Ba2SrHfTi2O9 (Cmmm); vdW-DF; volume 14 Å³ per atom
B4N3P (Cm), -1.5% biaxial strain in the (001) plane; PET-OMat-S (machine-learned potential); volume 7 Å³ per atom
BaNi2As2 (C2/m), +0.8% equibiaxial strain in (001); r2SCAN meta-GGA; calculated band gap 0.0 eV; vs experiment: unstrained BaNi2As2 (C2/m): band gap = 0 eV (a metal, no gap)
cubic calcium hafnium oxide; PBE0; calculated band gap 6.1 eV
In2SeS (R3m), [0001] axis strained uniaxially by -1.5%; PET-OMat-S+D3(BJ) (machine-learned potential) (remark: without LO-TO splitting); highest zone-center phonon 260 cm⁻¹
PbBi2TiO6 (R3), +1% equibiaxial strain in (0001); DFT (PBEsol); static dielectric constant 46
In3GaN4 (P3m1), -1.6% uniaxial strain along [0001]; DFT (PBE); energy relative to the unstrained cell 2.477 meV/atom; uniaxial stress, positive in tension -3.174 GPa
K5AgS3 (P-62m), +1.5% equibiaxial strain in (0001), other strain components zero; HSE06@PBE; calculated band gap 2.0 eV
altaite (lead(II) telluride), at p = 3 GPa; GW (G0W0@PBE); calculated smallest direct gap 0.754 eV; vs experiment: PbTe (rocksalt, Fm-3m) at ambient pressure: smallest direct gap = 0.32 eV (300 K, direct)
SiGe5N8 (Pm); HSE06@PBE; calculated smallest direct gap 3.577 eV
VReS4 (P-3m1); PBE+D3(BJ); formation energy -0.7 eV per atom
MnFePt2 (Pmmm); DFT (PBE); longest distance from Fe to its first shell of neighbours 2.778 Å